At the r2SCAN meta-GGA level, Ca4CdCuO6 (C2/m, no. 12) shows a volume of 13.3 Å³/atom.

According to r2SCAN meta-GGA, Bi2WO6 (Aea2, no. 41) (at 4 GPa) has a volume of 13.3 Å³/atom. In experiments on Bi2WO6 (Pca21) at ambient pressure, the volume is 13.55 Å³/atom (diffraction).

At the PET-MAD-S 1.6 (machine-learned potential) level, BaRa3Pd2O6 (C2) shows a volume of 18.4 Å³/atom.

According to HSE06 hybrid DFT, SrIrCd2 (Cm) has a volume of 26.0 Å³/atom.

According to r2SCAN+rVV10, Cu3Au-type TiPt3 (at 12 GPa) has a volume of 14.4 Å³/atom. Experimentally, TiPt3 (Pm-3m) at ambient pressure has a volume of 14.80 Å³/atom (diffraction).

According to HSE06 hybrid DFT, LaAuSO2 (P21, no. 4) (-3.6% biaxial strain in the (001) plane) has a volume of 19.5 Å³/atom.

According to TM, VRhSb (F-43m, no. 216) (at 2.5 GPa) has a volume of 17.9 Å³/atom.

At the MS-PBEl level, Mg2GeSe4 (I-42m, no. 121) shows a volume of 28.7 Å³/atom.

According to SG4, SbNbO4 (Cmc21, no. 36) (+0.8% biaxial strain in the (001) plane) has a volume of 13.9 Å³/atom. Measurements on unstrained SbNbO4 (Pna21) find a volume of 13.47 Å³/atom (diffraction).

According to r2SCAN-L, ScIrRhSi2 (I-4m2, no. 119) has a volume of 15.6 Å³/atom.

At the r2SCAN meta-GGA level, SrZn2Cl4F2 (C2/m, no. 12) shows a volume of 21.5 Å³/atom.

According to GFN1-xTB (tight binding), Ti3C2N (P-3m1, no. 164) (+0.8% uniaxial strain along [1-100]) has a volume of 9.7 Å³/atom.

According to MACE-MPA-0+D3(BJ) (machine-learned potential), CaOCl (C2/m, no. 12) has a volume of 19.4 Å³/atom.

At the HSE06 hybrid DFT level, Ag2ZnSiSe3S (P1, no. 1) shows a volume of 23.5 Å³/atom.

At the r2SCAN meta-GGA level, TaNb3As4P4 (P1, no. 1) shows a volume of 17.2 Å³/atom.

According to DFT (PBEsol), YAl3Si2O10 (Pnn2, no. 34) has a volume of 12.1 Å³/atom.